Task: estimate the DFT (PBEsol) result for Au$_{5}$Zn$_{2}$Ga$_{2}$ [C2/m, monoclinic].
Answer: lattice constant a 14.38 Å, lattice constant b 4.050 Å, lattice constant c 5.499 Å, density 13.61 g/cm³, mean distance to the nearest neighbour 2.601 Å and β of the conventional cell 107.1 °

Q: What does r2SCAN meta-GGA give for substitutional In on the Sn site in La$_{4}$Ag$_{3}$Sn [I4/mmm, tetragonal] (1 in 4)?
A: The lattice constant a is 5.447 Å, the lattice constant c is 15.51 Å, the mean distance from the doped site to its 8 nearest neighbours is 3.379 Å and the change in volume per atom is 0.056 %.

Q: What does r2SCAN meta-GGA give for substitutional N on the S site (site 2 of 3) in ordered Mg$_{0.4}$Cd$_{0.6}$S$_{0.6}$Se$_{0.4}$ [Imm2, orthorhombic] (1 in 9)?
A: The lattice constant a is 4.137 Å, the lattice constant b is 4.130 Å, the lattice constant c is 28.98 Å, the mean distance from the doped site to its 4 nearest neighbours is 2.108 Å and the change in volume per atom is -3.224 %.

Task: estimate the r2SCAN meta-GGA result for Ir substituting for Si in YSi2 [P6/mmm] (6.25% Ir).
Answer: lattice constant a 4.055 Å, lattice constant c 4.021 Å, mean distance from the doped site to its 3 nearest neighbours 2.293 Å and change in volume per atom -0.313 %

Task: estimate the r2SCAN meta-GGA result for substitutional Re on the Mg site in AlB2-type magnesium diboride [P6/mmm, hexagonal] (1 in 24).
Answer: lattice constant a 3.062 Å, lattice constant c 3.490 Å, mean distance from the doped site to its 12 nearest neighbours 2.429 Å and change in volume per atom -0.964 %

Task: estimate the DFT (PBEsol) result for Fe$_{3}$SnGe [R-3m, rhombohedral].
Answer: lattice constant a 5.022 Å, lattice constant c 19.80 Å, density 8.269 g/cm³, mean distance to the nearest neighbour 2.508 Å and shortest distance between two atoms 2.454 Å

Q: What does r2SCAN meta-GGA give for NbV$_{2}$C$_{2}$ [R-3m, rhombohedral]?
A: The lattice constant a is 3.022 Å and the lattice constant c is 21.10 Å.

Q: What does r2SCAN meta-GGA give for substitutional Zr on the Hf site in Hf$_{2}$Zn [I4/mmm, tetragonal] (1 in 18)?
A: The lattice constant a is 3.234 Å, the lattice constant c is 11.23 Å, the mean distance from the doped site to its 12 nearest neighbours is 3.081 Å and the change in volume per atom is 0.257 %.

Task: estimate the r2SCAN meta-GGA result for substitutional Fe on the Pt site in fluorite-type PtSn$_{2}$ (1 in 8).
Answer: lattice constant a 6.426 Å, mean distance from the doped site to its 8 nearest neighbours 2.687 Å and change in volume per atom -2.495 %

Task: estimate the r2SCAN meta-GGA result for Y$_{2}$IrNi [P2$_{1}$/m, monoclinic].
Answer: lattice constant a 5.616 Å, lattice constant b 4.068 Å, lattice constant c 7.774 Å, density 8.545 g/cm³, mean distance to the nearest neighbour 2.717 Å and β of the conventional cell 110.3 °

Q: What does r2SCAN meta-GGA give for Ti$_{3}$Hf$_{2}$C$_{2}$N$_{3}$ [R-3m, rhombohedral]?
A: The lattice constant a is 3.117 Å and the lattice constant c is 38.01 Å.

Q: What does r2SCAN meta-GGA give for substitutional Zn on the Ni site (site 3 of 4) in Sc$_{2}$Ni$_{9}$Ga [P4/mmm, tetragonal] (1 in 36)?
A: The lattice constant a is 3.668 Å, the lattice constant c is 10.71 Å, the mean distance from the doped site to its 12 nearest neighbours is 2.625 Å and the change in volume per atom is 0.495 %.

Task: estimate the r2SCAN meta-GGA result for Sc2RuZn2 [I4/mmm].
Answer: lattice constant a 3.234 Å, lattice constant c 16.20 Å, density 6.309 g/cm³, mean distance to the nearest neighbour 2.695 Å and shortest distance between two atoms 2.622 Å

Task: estimate the HSE06 hybrid DFT result for AcSCl [F-43m, cubic].
Answer: lattice constant a 7.040 Å, density 5.607 g/cm³, mean distance to the nearest neighbour 3.048 Å and shortest distance between two atoms 3.048 Å

Q: What does r2SCAN meta-GGA give for In substituting for Al in LaYAl2 [P4/mmm] (1 in 16)?
A: The lattice constant a is 3.717 Å, the lattice constant c is 7.439 Å, the mean distance from the doped site to its 13 nearest neighbours is 3.408 Å and the change in volume per atom is 0.866 %.

Q: What does r2SCAN meta-GGA give for Ga substituting for Si (site 2 of 2) in BaSi2 [R-3m] (1 in 16)?
A: The lattice constant a is 4.045 Å, the lattice constant c is 33.89 Å, the mean distance from the doped site to its 3 nearest neighbours is 2.433 Å and the change in volume per atom is 0.778 %.

Task: estimate the r2SCAN meta-GGA result for substitutional Pb on the In site in Ir$_{5}$In$_{2}$Sn$_{5}$ [I4mm, tetragonal] (1 in 6).
Answer: lattice constant a 8.602 Å, lattice constant c 6.492 Å, mean distance from the doped site to its 10 nearest neighbours 3.046 Å and change in volume per atom 0.525 %

Task: estimate the r2SCAN meta-GGA result for ordered Ba$_{0.75}$Sr$_{0.25}$Mg [P4/mmm, tetragonal].
Answer: lattice constant a 4.343 Å and lattice constant c 17.23 Å

Task: estimate the r2SCAN meta-GGA result for Fe substituting for Mo (next to 6 Al and 8 Mo) in Mo4Al3 [I4/mmm] (1 in 20).
Answer: lattice constant a 3.204 Å, lattice constant c 20.59 Å, mean distance from the doped site to its 14 nearest neighbours 2.843 Å and change in volume per atom -1.284 %

As measured, ZrFe6Ge6 (P6/mmm) has a = 5.065, c = 8.057 Å (powder X-ray diffraction).
Q: What does DFT (PBEsol) give for ZrFe6Ge6 [P6/mmm] (remark: not the ground state)?
A: The lattice constant a is 4.960 Å, the lattice constant c is 7.935 Å, the density is 8.467 g/cm³, the mean distance to the nearest neighbour is 2.476 Å and the shortest distance between two atoms is 2.443 Å.

Task: estimate the r2SCAN meta-GGA result for MgSc$_{2}$Sn$_{2}$ [P4/mbm, tetragonal].
Answer: lattice constant a 7.444 Å, lattice constant c 4.211 Å, density 5.004 g/cm³, mean distance to the nearest neighbour 2.878 Å and mean distance from Sn to its 9 nearest neighbours 2.995 Å

Task: estimate the r2SCAN+D3(BJ) result for substitutional Cl on the O site (site 1 of 3) in IrS$_{2}$O$_{8}$ [C2/m, monoclinic] (1 in 24) (remark: doubtful).
Answer: lattice constant a 8.595 Å

Q: What does r2SCAN meta-GGA give for Al substituting for Ti in V2Ti2O7 [C2/m] (1 in 6)?
A: The lattice constant a is 6.135 Å, the lattice constant b is 8.491 Å, the lattice constant c is 5.073 Å, the mean distance from the doped site to its 5 nearest neighbours is 1.837 Å and the change in volume per atom is -1.270 %.

Task: estimate the r2SCAN meta-GGA result for substitutional Ni on the Pd site (site 1 of 2) in Pd$_{3}$Au$_{12}$In [P4/mmm, tetragonal] (1 in 6).
Answer: lattice constant a 4.102 Å, lattice constant c 16.24 Å, mean distance from the doped site to its 12 nearest neighbours 2.839 Å and change in volume per atom -0.689 %

Task: estimate the r2SCAN meta-GGA result for substitutional Rh on the Ir site in Y$_{2}$Ir$_{3}$Zn [R-3m, rhombohedral] (1 in 12).
Answer: lattice constant a 5.499 Å, lattice constant c 12.17 Å, mean distance from the doped site to its 12 nearest neighbours 2.894 Å and change in volume per atom -0.051 %

Task: estimate the r2SCAN meta-GGA result for substitutional Rb on the Sr site in Sr$_{2}$CoNbO$_{6}$ [Fm-3m, cubic] (1 in 8) (remark: doubtful: the cells may be in different spin or electronic states, so their differences needn't come from the stated change).
Answer: lattice constant a 7.911 Å, mean distance from the doped site to its 12 nearest neighbours 2.872 Å and change in volume per atom 5.865 %

Q: What does r2SCAN meta-GGA give for substitutional Ag on the Zn site in ordered Mg$_{0.25}$Hg$_{0.5}$Zn$_{0.25}$Te [P3m1, trigonal] (1 in 4)?
A: The lattice constant a is 4.534 Å, the lattice constant c is 15.01 Å, the mean distance from the doped site to its 4 nearest neighbours is 2.781 Å and the change in volume per atom is 0.237 %.

Task: estimate the DFT (PBEsol) result for NbCo$_{2}$ [P6$_{3}$/mmc, hexagonal].
Answer: lattice constant a 4.704 Å, lattice constant c 7.642 Å, density 9.561 g/cm³, mean distance to the nearest neighbour 2.472 Å and mean distance from Co to its 6 nearest neighbours 2.352 Å

Q: What does r2SCAN meta-GGA give for Ga substituting for Zn (site 2 of 2) in TaPt4Zn3 [P4/mmm] (8.33% Ga) (remark: doubtful: the k-mesh, or the interpolation on it, may be too coarse)?
A: The lattice constant a is 2.840 Å and the lattice constant c is 14.59 Å.

Task: estimate the r2SCAN meta-GGA result for Y2NiAl8 [P4/mmm].
Answer: lattice constant a 4.220 Å and lattice constant c 11.03 Å

Task: estimate the r2SCAN meta-GGA result for BaPtIn5 [P4/mmm].
Answer: lattice constant a 4.845 Å and lattice constant c 7.847 Å

Q: What does r2SCAN meta-GGA give for substitutional Cu on the Cd site in wurtzite cadmium(II) selenide (1 in 18)?
A: The lattice constant a is 4.306 Å, the lattice constant c is 7.058 Å, the mean distance from the doped site to its 4 nearest neighbours is 2.436 Å and the change in volume per atom is -1.835 %.